First-principles data

Compound & Symmetry & lab value & Functional & Volume [Å³ per atom] \\
\hline
CsGaS2-mC16 & C2/c & volume 30.83 Å³/atom (diffraction) & DFT (r2SCAN) & 31.6 \\
MgZn2Te3 & Cc & - & HSEsol & 29.6 \\
monoclinic Lu$_{2}$Sc$_{4}$ReN$_{8}$ & C2/m & - & DFT (r2SCAN) & 12.3 \\
AgMgZnAlTe4 & I-4 & - & r2SCAN+rVV10 & 30.5 \\
tetragonal AgCuGaBS$_{4}$ & I$\bar{4}$ & - & r2SCAN+rVV10 & 17.2 \\
monoclinic RbSr$_{3}$Cu$_{11}$CoO$_{16}$ & Cm & - & hybrid DFT (HSE06) & 14.2 \\
tetragonal Sr$_{2}$LaV$_{2}$O$_{7}$ & I4/mmm & - & DFT (r2SCAN) & 12.6 \\
cubic Th$_{4}$Ge$_{3}$ & I$\bar{4}$3d & - & DFT (r2SCAN) & 27.0 \\
trigonal Cu$_{3}$In$_{3}$Pb$_{2}$Sn & P3m1 & - & DFT (r2SCAN) & 22.4 \\
Y2MgTe4 & Pnma & - & r2SCAN+rVV10 & 34.5 \\
Mg3ZnTe4 & I-42m & - & hybrid DFT (HSE06) & 32.6 \\
monoclinic In$_{8}$Ga$_{7}$Al$_{16}$RhO$_{48}$ & P2 & - & hybrid DFT (HSE06) & 11.6 \\